{"formula": "AlH3", "sg": "R-3c", "xc": "revTPSS", "volume [Å³/atom]": 8.0, "experiment": "AlH3 (Pnnm): volume 9.52 Å³/atom (293 K, diffraction)"}
{"formula": "orthorhombic CrCl₂", "sg": "No. 58", "xc": "vdW-DF2", "lattice parameter a [angstrom]": 6.078, "unit cell dimension b [angstrom]": 6.940, "c lattice constant [angstrom]": 3.520, "experiment": "a = 6.621, b = 5.957, c = 3.48 Å (diffraction, on the paper's own axes)"}
{"formula": "spinel ZnSc₂S₄", "xc": "r2SCANh", "calculated direct gap E_g^dir [eV]": 1.56, "experiment": "optical gap 2.1 eV (spinel, optical absorption)"}
{"formula": "rock-salt NaCl", "case": "single point on the r2SCAN geometry", "xc": "r2SCAN with independent particles and G0W0's gap, at long wavelengths", "optical index n": 1.51, "optical birefringence": 0.000, "experiment": "refractive index 1.54 (rock salt, at 2000 nm)"}
{"formula": "pyrite-type OsS₂", "sg": "No. 205", "xc": "HSE06+D3", "volume [Å³/atom]": 14.3, "experiment": "volume 14.79 Å³/atom (diffraction)"}
{"formula": "cubic SrF2", "sg": "Fm-3m", "case": "on the r2SCAN structure", "xc": "AFQMC, under hydrostatic pressure", "remark": "in a supercell of 6 atoms, carried to the infinite crystal by the RPA", "bulk modulus B [GPa]": 78, "experiment": "bulk modulus 74 GPa"}
{"formula": "Ca2Ta2O7", "sg": "C2", "xc": "HSEsol", "lattice parameter a [angstrom]": 12.631, "unit cell dimension b [angstrom]": 7.329, "c lattice constant [angstrom]": 42.182, "β [degrees]": 95.69}
{"formula": "alpha-Ti", "sg": "P63/mmc", "xc": "HSE06+D3", "bulk modulus B [GPa]": 140, "experiment": "bulk modulus 105.1 GPa (isothermal)"}
{"formula": "L21 Ni₂HfSn", "xc": "vdW-DF3-opt2", "volume [Å³/atom]": 15.1, "experiment": "volume 15.19 Å³/atom (diffraction)"}
{"formula": "demicheleite-(I) (BiSI)", "xc": "r2SCAN", "calculated direct gap E_g^dir [eV]": 2.19, "experiment": "smallest direct gap 1.63 eV (room-temperature photoluminescence peak)"}
{"formula": "orthorhombic Tl₂Cu₂SnS₄", "sg": "No. 72", "xc": "HSEsol", "volume [Å³/atom]": 22.2, "experiment": "volume 22.58 Å³/atom (175 K, diffraction)"}
{"formula": "orthorhombic BaMgF₄", "sg": "No. 36", "xc": "HSE06+D3", "total (electronic + ionic) dielectric constant": 10.6, "experiment": "BaMgF4 (Cmc21): static permittivity 10 (film)"}